AgMgSr4 (P4/mmm, #123)
functional: MACE-MPA-0 (machine-learned potential)
Voigt–Reuss–Hill shear modulus: 10.26 GPa
polycrystalline Young's modulus (Hill): 25.77 GPa
elastic constant C11: 34.24 GPa
elastic constant C12: 6.38 GPa
elastic constant C13: 12.59 GPa
elastic constant C33: 26.54 GPa

InK2O4Sc (P2/m, #10)
functional: GGA-PBEsol
Voigt–Reuss–Hill shear modulus: 56.95 GPa
polycrystalline Young's modulus (Hill): 143.7 GPa
Poisson's ratio (Hill): 0.261
longitudinal wave velocity of the polycrystalline aggregate: 6.258 km s⁻¹
polycrystalline transverse sound velocity: 3.558 km s⁻¹

Al3AsInSb3 (Pm, #6)
functional: GGA-PBEsol
Voigt–Reuss–Hill shear modulus: 28.02 GPa
polycrystalline Young's modulus (Hill): 71.62 GPa
Poisson's ratio (Hill): 0.278
empirically estimated Vickers hardness: 4.231 GPa
longitudinal wave velocity of the polycrystalline aggregate: 4.457 km s⁻¹
polycrystalline transverse sound velocity: 2.471 km s⁻¹

MgZnRb2F6 (Fm-3m)
functional: PET-MAD-S 1.6 (machine-learned potential)
Voigt–Reuss–Hill shear modulus: 44.60 GPa
polycrystalline Young's modulus (Hill): 112.0 GPa
elastic constant C11: 128.9 GPa
elastic constant C12: 49.94 GPa
elastic constant C44: 48.39 GPa
Poisson's ratio (Hill): 0.255

BaYZn (P4/mmm, #123)
functional: PET-MAD-S 1.6 (machine-learned potential)
Voigt–Reuss–Hill shear modulus: 18.36 GPa
polycrystalline Young's modulus (Hill): 45.64 GPa
elastic constant C11: 51.00 GPa
elastic constant C12: 17.22 GPa
elastic constant C13: 18.59 GPa
elastic constant C33: 56.30 GPa

AgGaMgRh (F-43m, #216)
functional: PET-OMAD-S (machine-learned potential)
Voigt–Reuss–Hill shear modulus: 22.37 GPa
polycrystalline Young's modulus (Hill): 63.25 GPa
elastic constant C11: 124.2 GPa
elastic constant C12: 120.8 GPa
elastic constant C44: 66.52 GPa
Poisson's ratio (Hill): 0.413

O3SiZn (R3c, #161)
functional: MACE-MPA-0+D3(BJ) (machine-learned potential)
Voigt–Reuss–Hill shear modulus: 132.3 GPa
polycrystalline Young's modulus (Hill): 333.6 GPa
elastic constant C11: 475.3 GPa
elastic constant C12: 191.8 GPa
elastic constant C13: 113.2 GPa
elastic constant C33: 352.7 GPa

CGe3O8 (C2, #5)
functional: GGA-PBEsol
Voigt–Reuss–Hill shear modulus: 17.85 GPa
polycrystalline Young's modulus (Hill): 47.29 GPa
Poisson's ratio (Hill): 0.324
longitudinal wave velocity of the polycrystalline aggregate: 4.591 km s⁻¹
polycrystalline transverse sound velocity: 2.341 km s⁻¹

MoNbZr (P3m1, #156)
functional: PET-OMAD-S (machine-learned potential)
Voigt–Reuss–Hill shear modulus: 43.53 GPa
polycrystalline Young's modulus (Hill): 118.7 GPa
elastic constant C11: 204.1 GPa
elastic constant C12: 137.7 GPa
elastic constant C13: 114.9 GPa
elastic constant C33: 176.2 GPa

Al3As5BGa (R3m, #160)
functional: PET-OMat-S (machine-learned potential)
Voigt–Reuss–Hill shear modulus: 42.35 GPa
polycrystalline Young's modulus (Hill): 106.0 GPa
elastic constant C11: 128.9 GPa
elastic constant C12: 44.19 GPa
elastic constant C13: 35.01 GPa
elastic constant C33: 156.2 GPa

Ge2LaNbO8 (I-4m2, #119)
functional: PET-OMat-S (machine-learned potential)
Voigt–Reuss–Hill shear modulus: 57.36 GPa
polycrystalline Young's modulus (Hill): 153.7 GPa
elastic constant C11: 271.4 GPa
elastic constant C12: 58.39 GPa
elastic constant C13: 110.4 GPa
elastic constant C33: 368.4 GPa

CoIn2Sr (Cmcm, #63)
functional: PET-OMat-S (machine-learned potential)
Voigt–Reuss–Hill shear modulus: 23.34 GPa
polycrystalline Young's modulus (Hill): 60.08 GPa
maximum zone-centre phonon frequency ω_max of the modelled cell: 168.1 1/cm
Poisson's ratio (Hill): 0.287
longitudinal wave velocity of the polycrystalline aggregate: 3.462 km s⁻¹
polycrystalline transverse sound velocity: 1.893 km s⁻¹

AgAu2Zn (R-3m, #166)
functional: MACE-MPA-0 (machine-learned potential)
Voigt–Reuss–Hill shear modulus: 18.90 GPa
polycrystalline Young's modulus (Hill): 53.33 GPa
elastic constant C11: 115.8 GPa
elastic constant C12: 85.08 GPa
elastic constant C13: 85.48 GPa
elastic constant C33: 167.2 GPa

ZnAu2Al (P4/mmm)
functional: PET-OMat-S (machine-learned potential)
remark: doubtful: it relaxed to a cell whose proportions differ from the given one's by over 8%
Voigt–Reuss–Hill shear modulus: 9.48 GPa
polycrystalline Young's modulus (Hill): 27.64 GPa
elastic constant C11: 115.6 GPa
elastic constant C12: 113.0 GPa
elastic constant C13: 108.8 GPa
elastic constant C33: 110.1 GPa

Al6Mn3NbV2 (Imm2, #44)
functional: GGA-PBEsol
Voigt–Reuss–Hill shear modulus: 61.71 GPa
polycrystalline Young's modulus (Hill): 165.8 GPa
maximum zone-centre phonon frequency ω_max of the modelled cell: 444.4 1/cm
mixing energy relative to VMnAl2 and NbMnAl2 in the F-43m structure: 4.446 meV atom⁻¹
Poisson's ratio (Hill): 0.343
longitudinal wave velocity of the polycrystalline aggregate: 6.841 km s⁻¹

AsBeRb (P-6m2, #187)
functional: MACE-MPA-0 (machine-learned potential)
Voigt–Reuss–Hill shear modulus: 27.63 GPa
polycrystalline Young's modulus (Hill): 68.27 GPa
elastic constant C11: 108.2 GPa
elastic constant C12: 28.53 GPa
elastic constant C13: 15.84 GPa
elastic constant C33: 65.34 GPa

SeZn
functional: LDA
Voigt–Reuss–Hill shear modulus: 30.85 GPa
polycrystalline Young's modulus (Hill): 80.94 GPa
energy difference ΔE with respect to the wurtzite phase: -5.10 meV atom⁻¹
Poisson's ratio (Hill): 0.312
longitudinal wave velocity of the polycrystalline aggregate: 4.522 km s⁻¹
experimental value: shear modulus 28.9 GPa (polycrystal, ultrasonic pulse-echo overlap), Young's modulus 70 GPa, Poisson's ratio 0.28 (sphalerite, CVD material), longitudinal speed of sound 4.27 km/s (298 K)

AlAs5Ga2In2 (R3m, #160)
functional: GGA-PBEsol
Voigt–Reuss–Hill shear modulus: 33.31 GPa
polycrystalline Young's modulus (Hill): 84.89 GPa
elastic constant C11: 111.7 GPa
elastic constant C12: 40.43 GPa
elastic constant C13: 33.86 GPa
elastic constant C33: 123.9 GPa

C5Si4V (P3m1, #156)
functional: PET-OMat-S (machine-learned potential)
Voigt–Reuss–Hill shear modulus: 126.8 GPa
polycrystalline Young's modulus (Hill): 314.7 GPa
elastic constant C11: 423.6 GPa
elastic constant C12: 104.0 GPa
elastic constant C13: 78.60 GPa
elastic constant C33: 454.1 GPa

AgCuFe2O4 (P-6m2, #187)
functional: PET-OMat-S (machine-learned potential)
Voigt–Reuss–Hill shear modulus: 71.10 GPa
polycrystalline Young's modulus (Hill): 180.8 GPa
elastic constant C11: 261.8 GPa
elastic constant C12: 48.60 GPa
elastic constant C13: 47.60 GPa
elastic constant C33: 392.4 GPa

As5B2In3 (Imm2, #44)
functional: PET-OMat-S+D3(BJ) (machine-learned potential)
Voigt–Reuss–Hill shear modulus: 37.17 GPa
polycrystalline Young's modulus (Hill): 95.43 GPa
Poisson's ratio (Hill): 0.284
empirically estimated Vickers hardness: 5.612 GPa
longitudinal wave velocity of the polycrystalline aggregate: 4.644 km s⁻¹
polycrystalline transverse sound velocity: 2.551 km s⁻¹

Hg2Mg2S5Zn (R3m, #160)
functional: PET-MAD-S 1.6 (machine-learned potential)
Voigt–Reuss–Hill shear modulus: 18.78 GPa
polycrystalline Young's modulus (Hill): 50.95 GPa
elastic constant C11: 87.13 GPa
elastic constant C12: 45.34 GPa
elastic constant C13: 41.17 GPa
elastic constant C33: 104.6 GPa

scheelite-type SrMoO4 (I41/a)
functional: PET-OMAD-S (machine-learned potential)
Voigt–Reuss–Hill shear modulus: 32.41 GPa
polycrystalline Young's modulus (Hill): 84.10 GPa
elastic constant C11: 116.0 GPa
elastic constant C12: 60.29 GPa
elastic constant C13: 43.89 GPa
elastic constant C33: 100.2 GPa
experimental value: shear modulus 33 GPa, Young's modulus 87 GPa, C11 119 GPa (tetragonal, single crystal, 298 K), C12 62 GPa (tetragonal, single crystal, 298 K), C13 48 GPa (tetragonal, single crystal, 298 K), C33 104 GPa (ultrasound velocities)

ZrAuIn2 (P4/mmm)
functional: MACE-MPA-0 (machine-learned potential)
Voigt–Reuss–Hill shear modulus: 44.31 GPa
polycrystalline Young's modulus (Hill): 115.4 GPa
elastic constant C11: 133.8 GPa
elastic constant C12: 70.63 GPa
elastic constant C13: 79.76 GPa
elastic constant C33: 149.9 GPa

AlTaW4 (Cmmm, #65)
functional: EAM (force field)
Voigt–Reuss–Hill shear modulus: 102.4 GPa
polycrystalline Young's modulus (Hill): 265.6 GPa
Poisson's ratio (Hill): 0.297
longitudinal wave velocity of the polycrystalline aggregate: 4.742 km s⁻¹
polycrystalline transverse sound velocity: 2.549 km s⁻¹
θD from elastic constants: 332.4 K

GaMgOP (Pca21, #29)
functional: MACE-MPA-0 (machine-learned potential)
Voigt–Reuss–Hill shear modulus: 31.20 GPa
polycrystalline Young's modulus (Hill): 82.93 GPa
Poisson's ratio (Hill): 0.329
longitudinal wave velocity of the polycrystalline aggregate: 5.830 km s⁻¹
polycrystalline transverse sound velocity: 2.942 km s⁻¹
θD from elastic constants: 387.8 K

Al2RuTi (F-43m, #216)
functional: PET-OMat-S (machine-learned potential)
Voigt–Reuss–Hill shear modulus: 55.97 GPa
polycrystalline Young's modulus (Hill): 150.6 GPa
elastic constant C11: 185.9 GPa
elastic constant C12: 149.8 GPa
elastic constant C44: 113.7 GPa
Poisson's ratio (Hill): 0.345

Sc8Si3C3 (C2)
functional: GGA-PBEsol
Voigt–Reuss–Hill shear modulus: 47.56 GPa
polycrystalline Young's modulus (Hill): 117.1 GPa
maximum zone-centre phonon frequency ω_max of the modelled cell: 550.3 1/cm
Poisson's ratio (Hill): 0.231
longitudinal wave velocity of the polycrystalline aggregate: 6.288 km s⁻¹
polycrystalline transverse sound velocity: 3.720 km s⁻¹

Al4As3Bi (Amm2, #38)
functional: GGA-PBEsol
Voigt–Reuss–Hill shear modulus: 33.75 GPa
polycrystalline Young's modulus (Hill): 85.75 GPa
Poisson's ratio (Hill): 0.271
longitudinal wave velocity of the polycrystalline aggregate: 4.875 km s⁻¹
polycrystalline transverse sound velocity: 2.734 km s⁻¹

Ag2GeHgS2Se2 (Fmm2, #42)
functional: GGA-PBEsol
Voigt–Reuss–Hill shear modulus: 15.79 GPa
polycrystalline Young's modulus (Hill): 43.55 GPa
Poisson's ratio (Hill): 0.379
longitudinal wave velocity of the polycrystalline aggregate: 3.635 km s⁻¹
polycrystalline transverse sound velocity: 1.605 km s⁻¹
θD from elastic constants: 186.8 K

Ge6PbSi2Sn7 (Pm, #6)
functional: SevenNet-l3i5 (machine-learned potential)
Voigt–Reuss–Hill shear modulus: 15.15 GPa
polycrystalline Young's modulus (Hill): 41.34 GPa
maximum zone-centre phonon frequency ω_max of the modelled cell: 330.1 1/cm
mixing energy relative to Sn7Ge6Si3 and Sn7Ge6Pb3 in the Pm structure: 18.38 meV atom⁻¹
Poisson's ratio (Hill): 0.364
longitudinal wave velocity of the polycrystalline aggregate: 3.614 km s⁻¹

Ga2GeS (I-42d, #122)
functional: PET-MAD-S 1.6 (machine-learned potential)
Voigt–Reuss–Hill shear modulus: 31.08 GPa
polycrystalline Young's modulus (Hill): 79.90 GPa
elastic constant C11: 86.70 GPa
elastic constant C12: 52.23 GPa
elastic constant C13: 45.72 GPa
elastic constant C33: 97.34 GPa